First-principles data

## Cs<sub>3</sub>Au<sub>2</sub>Br (P4/mmm)
DFT (PBEsol) results
volume: 37.1 Å³/atom

## SnGeSb2S5 (R3m)
rVV10 results
volume: 25.1 Å³/atom

## beta-strontium cyanamide
r2SCAN meta-GGA results
volume: 17.2 Å³/atom
observed: volume = 17.12 Å³/atom (293 K, diffraction)

## CdInPSe (R3m)
r2SCAN meta-GGA results
volume: 27.2 Å³/atom

## MgZnSe<sub>2</sub> (P-4m2), biaxial ε<sub>∥</sub> = +2.25%, (001) plane
mBEEF results
volume: 25.1 Å³/atom

## Gd<sub>3</sub>ScN (Pm-3m)
DFT (PBEsol) results
volume: 23.1 Å³/atom

## SiGe (C2/m)
r2SCAN meta-GGA results
volume: 21.4 Å³/atom

## HfTaPt<sub>4</sub> (Cmmm)
TM results
volume: 16.4 Å³/atom

## rhombohedral Zn2HgBeS4 (R3m)
SevenNet-l3i5 (machine-learned potential) results
volume: 20.3 Å³/atom

## MgZr<sub>2</sub>Ti (P4/mmm)
HISS+SOC results
volume: 21.8 Å³/atom

## Ba<sub>3</sub>SeTe<sub>2</sub> (P-3m1)
DFT (PBEsol) results
volume: 39.6 Å³/atom

## Na<sub>2</sub>CdZnP<sub>2</sub> (P-6m2)
DFT-LDA results
volume: 20.1 Å³/atom